Simulation summary

Crystal	Space group	System	experimental value	Functional	Remark	Highest phonon wavenumber at q = 0 (without LO–TO splitting) [cm-1]
hexagonal ZnNi5	P-62m	-	-	PET-OMat-S (machine-learned potential)	without LO-TO splitting	283
rhombohedral Cu6Pb	R-3m	-	-	MACE-MPA-0 (machine-learned potential)	without LO-TO splitting	202
Ba2YNbO6	Fm-3m	+2.4% biaxial strain in the (001) plane, other dimensions held	unstrained Ba2YNbO6 (Fm-3m): highest zone-centre phonon 806 cm⁻¹ (powder, Raman)	PET-OMAD-S (machine-learned potential)	without LO-TO splitting	746
tetragonal LuNiP2	P4/nmm	-	-	HISS	without LO-TO splitting	359
Ba2HgSe2F2	P-4m2	-	-	SevenNet-0+D3(BJ) (machine-learned potential)	without LO-TO splitting	263
hexagonal CoNi5	P-62m	-	-	DFT (PBEsol)	without LO-TO splitting	307
rhombohedral Ta2W4Mo	R-3m	-	-	PET-OMat-S (machine-learned potential)	without LO-TO splitting	227
orthorhombic CoNi5Si3	Amm2	-	-	MACE-MPA-0 (machine-learned potential)	without LO-TO splitting	379